SevenNet-0+D3(BJ) (machine-learned potential) predicts that ordered W0.5Mo0.5STe (space group P3m1) has an atomic volume of 20.2 A^3/atom.

PET-MAD-S 1.6 (machine-learned potential) predicts that NbAs (niobium monoarsenide) (space group P63mc) (remark: doubtful: it relaxed to a cell whose proportions differ from the given one's by over 8%) has an atomic volume of 21.9 A^3/atom. As measured, NbAs (I41md) has a volume of 17.39 Å³/atom (diffraction).

SevenNet-0 (machine-learned potential) predicts that Ba2LaAg3O6 (space group P4/mmm) ((110)-plane biaxial strain: +4.5%) has an atomic volume of 19.4 A^3/atom.

PBEsol predicts that double perovskite cesium sodium indium chloride has an atomic volume of 28.8 A^3/atom.

SevenNet-0 (machine-learned potential) predicts that TaNbN (space group P4/nmm) has an atomic volume of 13.4 A^3/atom.

PBE gives CrH2 (space group I4/mmm) an atomic volume of 5.9 A^3/atom.

LDA gives ordered Hg0.5Zn0.5S0.75Se0.25 (space group P3m1) ((11-20)-plane biaxial strain: +2.4%) an atomic volume of 23.0 A^3/atom.

PBE predicts that ordered LuIn1.5Al1.5 (space group Pmm2) has an atomic volume of 21.3 A^3/atom.

SevenNet-l3i5 (machine-learned potential) gives Sr2ZrNbO6 (space group P4/mmm) an atomic volume of 14.2 A^3/atom.

PBEsol predicts that Sr2TiMnO6 (space group P4/mmm) ([100] axis strained uniaxially by +2%) (remark: not the ground state) has an atomic volume of 11.6 A^3/atom.

PBE predicts that chalcopyrite copper gallium ditelluride (space group I-42d) has an atomic volume of 28.3 A^3/atom.

PET-MAD-S 1.6 (machine-learned potential) gives Cs2AgBiBr6 (caesium silver bismuth bromide) (space group Fm-3m) ((001)-plane biaxial strain: -0.8%) an atomic volume of 36.1 A^3/atom.